HISS run on NbS (P-6m2), +0.75% uniaxial strain along [1-100] finished: mean atomic volume = 15.2 Å3/atom [experiment: unstrained NbS (P-6m2): volume 15.55 Å³/atom (diffraction)]
r2SCAN run on CrNi6Sb (P4/mmm) finished: magnetic moment = 0.35 Bohr magnetons per atom
r2SCAN run on AuCu5 (Pmmn) finished: lattice parameter a = 3.631 Å, unit-cell parameter b = 7.887 Å, c = 5.265 Å, crystal density = 11.34 g/cm³, mean NN distance = 2.543 Å, minimum first-shell coordination distance d_min of Au = 2.617 Å
PET-MAD-S 1.6 (machine-learned potential) run on In2Al2BP5 (Cm) finished: mean atomic volume = 20.3 Å3/atom
HSE06 run on CsRbAu2SSe (Amm2) finished: formation enthalpy = -0.82 eV atom⁻¹
PBEsol run on Ba2MnZn2As2O2 (I4/mmm), collinear AFM, moments changing sign from one (101) plane to the next finished: mean atomic volume = 18.5 Å3/atom
r2SCAN run on ScSiO (R-3m) finished: crystal density = 3.363 g/cm³, mean NN distance = 2.189 Å, lattice parameter a = 3.611 Å, c = 23.36 Å, average of the 4 shortest interatomic distances from the Sc site = 2.133 Å
r2SCAN run on Ti2MoGe6 (C222) finished: density of electronic states g(E) within roughly 0.2 eV on either side of the Fermi level = 0.311 states/eV per atom
MACE-MPA-0 (machine-learned potential) run on Al2SSe2 (Cc), under uniaxial strain of -0.5% in the [001] direction finished: energy relative to the unstrained structure = 0.130 meV atom⁻¹, tension-positive uniaxial stress = -0.333 GPa
PET-MAD-S 1.6 (machine-learned potential) run on ScHfPb (P4/nmm) finished: softest optical mode frequency at q = 0 (negative if unstable) = 58.89 cm^-1
r2SCAN run on PbTi3O7 (P21/m) finished: minimum first-shell coordination distance d_min of Ti = 1.771 Å, distance from titanium to the furthest atom in its first coordination sphere = 2.288 Å
HSEsol run on Pd3Ni3Ag2AuSn6 (R3), +2% equibiaxial strain in (10-10), other strain components zero finished: density of electronic states g(E) within roughly 0.4 eV on either side of the Fermi level = 0.273 states/eV per atom, energy relative to the unstrained structure = 12.05 meV atom⁻¹, half-trace of the in-plane stress tensor (compression negative) = 5.255 GPa
HSE06 run on Mg3ZnSeS2Te (C2) finished: formation enthalpy = -1.22 eV atom⁻¹
M06-SX run on Ca3AlNSb2 (Immm) finished: calculated bandgap energy = 0.00 eV
evGW0@r2SCAN run on Al8As7Sb (I-42m) finished: calculated bandgap energy = 2.02 eV
HSE06+D3(BJ) run on ZnBrI (P63mc), at a pressure of 4 GPa finished: calculated minimum vertical band gap = 3.304 eV